HSE06 gives Y3RhIn2Al3 (P-62m) (remark: doubtful) a DOS within ~0.2 eV of E_F of 0.308 states/eV per atom.
PBEsol gives Pb3Sn2SeTe4 (R3m) (remark: without LO-TO splitting) a highest phonon wavenumber at q = 0 (without LO–TO splitting) of 135 cm⁻¹.
PBEsol gives rock-salt barium monoxide (biaxially strained by -2.4% in the (001) plane) a strain energy per atom of 12.31 meV/atom and a mean in-plane stress σ_∥ (positive = tensile) of -4.220 GPa.
rSCAN predicts that VPt (Pm-3m) has an average volume per atom of 15.1 Å³/atom. Experimentally, VPt (P4/mmm) has a volume of 14.08 Å³/atom (diffraction).
r2SCAN+D3(BJ) predicts that Bi4SeS3Te2 (Pm) has an average electron effective mass of 0.18 m0.
r2SCAN+D3(BJ) gives In2S2Se (I41md) an average volume per atom of 30.2 Å³/atom.
PET-MAD-S 1.6 (machine-learned potential) predicts that YScSe2 (R3m) has an enthalpy of formation of -1.92 eV atom⁻¹.
HSE06 predicts that Cd6Zn2SSe7 (P3m1) has an average electron effective mass of 0.12 m0.
r2SCAN+D3(BJ) gives CuSiSO2 (Pmc21) (under 4 GPa) (remark: doubtful: the k-mesh, or the interpolation on it, may be too coarse) a maximum local spin moment of 0.269 μ_B.
HSE06 predicts that MoIrCuAl3 (P2/m) has a calculated bandgap energy of 0.00 eV.
r2SCAN predicts that Ti2Co3Al (Cmmm) has an enthalpy of formation of -0.51 eV atom⁻¹.
LDA gives MgCdZn4Se4STe (P1) (remark: doubtful: it includes the strain energy of another functional's geometry) an alloy formation enthalpy from the P1 parent compounds Mg2Zn4Se4STe and Cd2Zn4Se4STe of 3.856 meV/atom.
HSE06 predicts that Zn3SeC3 (P-6m2) has an enthalpy of formation of 0.72 eV atom⁻¹.
r2SCAN predicts that 4H-zinc sulphide (P63mc) has an average volume per atom of 19.6 Å³/atom. In the lab, ZnS (P63mc) shows a volume of 19.81 Å³/atom (4-layer polytype, diffraction).
DD-r2SCANH predicts that BaCa2O3 (Immm) has a calculated minimum direct band gap of 5.207 eV.
PBEsol predicts that Cs2TaOCl5 (I4mm) has a bulk modulus B of 11 GPa.
HSE06 gives LuScV2O8 (I-4) a single-crystal elastic constant C33 of 225.0 GPa, a single-crystal elastic constant C44 of 52.56 GPa, an isotropic Poisson ratio (VRH) of 0.334, a longitudinal sound velocity v_l (polycrystalline) of 6.594 km s⁻¹, a speed of sound (shear waves, polycrystal) of 3.294 km s⁻¹ and a θ_D from elastic constants of 496.5 K.
MACE-MPA-0 (machine-learned potential) gives Pt2Cu3Ni3 (Fmmm) a speed of sound (shear waves, polycrystal) of 2.344 km s⁻¹ and a θ_D from elastic constants of 336.8 K.
RPA@r2SCAN predicts that AgCl3 (R-3m) has an enthalpy of formation of -0.22 eV atom⁻¹.
LDA gives CsAgSe (P63/mmc) (remark: without LO-TO splitting) a highest phonon wavenumber at q = 0 (without LO–TO splitting) of 175 cm⁻¹.
vdW-DF-C09 gives RbMg4P2Sb (P4/mmm) a calculated bandgap energy of 0.96 eV.
vdW-DF2 gives AgAl4 (R-3m) a DOS within ~0.2 eV of E_F of 0.319 states/eV per atom.
PBEsol predicts that Pb3Si4 (R-3m) has a single-crystal elastic constant C33 of 96.38 GPa, a single-crystal elastic constant C44 of 24.08 GPa, an isotropic Poisson ratio (VRH) of 0.273, a longitudinal sound velocity v_l (polycrystalline) of 3.720 km s⁻¹, a speed of sound (shear waves, polycrystal) of 2.078 km s⁻¹ and a θ_D from elastic constants of 226.7 K.
PET-OMat-S (machine-learned potential) predicts that CoV (Pm-3m) has an enthalpy of formation of -0.09 eV atom⁻¹.